Computed values

When orthorhombic Ba2PtO4 in No. 55 is calculated with HSE06 (remark: without LO-TO splitting), the highest-frequency Γ mode without LO–TO splitting is 591 cm^-1.
When rhombohedral LiSc2NbO6 in No. 146 is calculated with LDA, the ΔHf is -3.46 eV per atom.
We ran HSE06 on tetragonal TaZr2Mo5 in No. 139 (remark: without LO-TO splitting) and found that its highest-frequency Γ mode without LO–TO splitting is 246 cm^-1.
We ran r2SCAN on rhombohedral Ba3La4Se9 in No. 146 and found that its me* is 1.21 m_e.
We ran r2SCAN on trigonal In3Al3As2Sb4 in No. 156 and found that its ΔHf is -0.29 eV per atom.
We ran PBEsol on rhombohedral RbBiS2 in No. 166 and found that its computed direct gap Eg,dir is 1.681 eV.
When rhombohedral SrZn in No. 166 is calculated with r2SCAN, the volume per atom is 34.5 A^3/atom.
When TaIrPtNi in I-4m2 is calculated with LDA, the DOS within ~0.2 eV of EF is 0.732 states/eV per atom and the mean carrier speed at the Fermi energy is 3.366 10⁵ m/s.
We ran LDA on trigonal LiPd2Cu9 in No. 164 and found that its volume per atom is 11.5 A^3/atom.
When hexagonal Zr4AsN2S in No. 187 is calculated with revTPSS, the ΔHf is -1.63 eV per atom.
We ran LDA on orthorhombic V2Ni2PtPd in No. 25 (under biaxial strain of -1.5% in the (100) plane) and found that its DOS within ~0.2 eV of EF is 0.859 states/eV per atom.
When cubic Fe3Ge in No. 225 (under biaxial strain of +3% in the (110) plane) is calculated with HISS, the computed band gap is 0.00 eV.
When orthorhombic SnS2 in No. 60 is calculated with MS-B86bl, the ΔHf is -0.13 eV per atom. In experiments on SnS2 (P-3m1), the formation enthalpy is -154 kJ/mol (298 K).
We ran r2SCAN on cubic LiRh2Mg in No. 225 (remark: without LO-TO splitting) and found that its highest-frequency Γ mode without LO–TO splitting is 412 cm^-1.
When NbRuCu4 in F-43m is calculated with MS-B86bl, the ΔHf is -0.02 eV per atom.
When wurtzite SiC (uniaxial [1-100] strain of +2.4%, laterally clamped) is calculated with HSE03, the computed direct gap Eg,dir is 4.629 eV. Measurements on unstrained SiC (cubic, F-43m) find a smallest direct gap of 6.0 eV (300 K).
We ran RS-DDH on tetragonal Cs2TaOCl5 in No. 107 and found that its computed band gap is 5.74 eV.
We ran PET-OMAD-S (machine-learned potential) on tetragonal ordered In0.4Al0.6Sb in No. 119 (remark: without LO-TO splitting) and found that its highest-frequency Γ mode without LO–TO splitting is 319 cm^-1.
We ran SevenNet-0 (machine-learned potential) on In3GaP2Sb2 in R3m (+3.6% biaxial strain in the (0001) plane) (remark: without LO-TO splitting) and found that its highest-frequency Γ mode without LO–TO splitting is 338 cm^-1.
We ran r2SCAN on antiperovskite Co4N (under biaxial strain of +1.6% in the (001) plane) and found that its DOS within ~0.2 eV of EF is 0.956 states/eV per atom, its spin polarisation near the Fermi level is -79.68 %, its maximum local spin moment is 2.109 Bohr magnetons, its elastic strain energy is 7.125 meV atom⁻¹ and its average in-plane normal stress (+ tensile, − compressive) is 6.885 GPa. Experiment gives Co4N (Pm-3m) an ordered moment of 1.43 μB (film, for Co, 300 K, XMCD).
We ran SevenNet-l3i5+D3(BJ) (machine-learned potential) on trigonal NaPbTlBr6 in No. 149 and found that its softest optical mode frequency at q = 0 (negative if unstable) is 12.67 cm^-1.
We ran PET-MAD-S 1.6 (machine-learned potential) on monoclinic ordered Ga0.8Al0.2P0.4Sb0.6 in No. 8 and found that its ΔHf is -0.33 eV per atom.
We ran PET-OMAD-S+D3(BJ) (machine-learned potential) on trigonal SnInBiSe in No. 156 and found that its ΔHf is -0.14 eV per atom.
When cubic Ni3In in No. 221 (-2.4% strain applied along the [001] axis) is calculated with PBEsol, the net magnetic moment μ is 0.17 μB per atom.